According to r2SCAN, hexagonal TiVGeC [No. 186] has a largest atomic moment of 0.39 μB, a magnetisation of 0.11 T, a size of the spin polarisation at Fermi level of 1 % and a lead of parallel spins over the best other order of 2 meV per magnetic atom.

At the r2SCAN level, orthorhombic HfWF$_{3}$ [No. 47] shows a largest atomic moment of 1.27 μB, a magnetisation of 0.00 T and a size of the spin polarisation at Fermi level of 0.0 %.

At the r2SCAN+U level, orthorhombic KFeO$_{2}$ [No. 33] shows a largest atomic moment of 3.68 μB, a magnetisation of 0.00 T and a lead of parallel spins over the best other order of -315 meV per magnetic atom. Measurements on KFeO2 (Pbca) find an ordered moment of 3.91 μB (for Fe, neutron powder diffraction).

According to PBEsol, Y2Fe3Co [P63/mmc] has a largest atomic moment of 1.94 μB, a magnetisation of 0.75 T, a size of the spin polarisation at Fermi level of 9 % and a lead of parallel spins over the best other order of 21 meV per magnetic atom.

At the PBE level, tetragonal Sr$_{3}$Fe$_{2}$O$_{4}$Cl$_{2}$ [No. 139] shows a largest atomic moment of 3.04 μB, a magnetisation of 0.00 T, a size of the spin polarisation at Fermi level of 0.0 % and a lead of parallel spins over the best other order of -16 meV per magnetic atom. As measured, Sr3Fe2O4Cl2 (I4/mmm) has an ordered moment of 2.82 μB (for Fe).

According to r2SCAN+U, orthorhombic TlSr$_{2}$MnO$_{5}$ [No. 46] has a largest atomic moment of 3.15 μB, a magnetisation of 0.00 T and a lead of parallel spins over the best other order of -77 meV per magnetic atom.

At the r2SCAN+rVV10 level, monoclinic Hf$_{3}$VTe$_{2}$ [No. 12] shows a largest atomic moment of 1.79 μB, a magnetisation of 0.00 T, a size of the spin polarisation at Fermi level of 0.0 % and a lead of parallel spins over the best other order of -39 meV per magnetic atom.

At the r2SCAN+rVV10 level, monoclinic Rb$_{5}$Sc$_{3}$Mo$_{2}$Se$_{10}$ [No. 12] (remark: the magnetic order is undecided) shows a largest atomic moment of 2.15 μB, a magnetisation of 0.00 T and a lead of parallel spins over the best other order of 0.0 meV per magnetic atom.

According to r2SCAN+rVV10, Y$_{2}$C electride [No. 166] has a largest atomic moment of 0.02 μB, a magnetisation of 0.05 T, a size of the spin polarisation at Fermi level of 6 % and a lead of parallel spins over the best other order of 16 meV per magnetic atom.

According to r2SCAN+U, monoclinic Fe$_{2}$SiO$_{4}$F [No. 12] has a largest atomic moment of 3.81 μB, a magnetisation of 0.00 T and a lead of parallel spins over the best other order of -19 meV per magnetic atom.

At the PBE level, GdMg3Rh3 [R3c] shows a largest atomic moment of 6.90 μB, a magnetisation of 0.00 T, a size of the spin polarisation at Fermi level of 0.0 % and a lead of parallel spins over the best other order of -1 meV per magnetic atom.

According to r2SCAN+rVV10, monoclinic VNBr$_{2}$ [No. 12] has a largest atomic moment of 1.77 μB, a magnetisation of 0.00 T and a lead of parallel spins over the best other order of -160 meV per magnetic atom.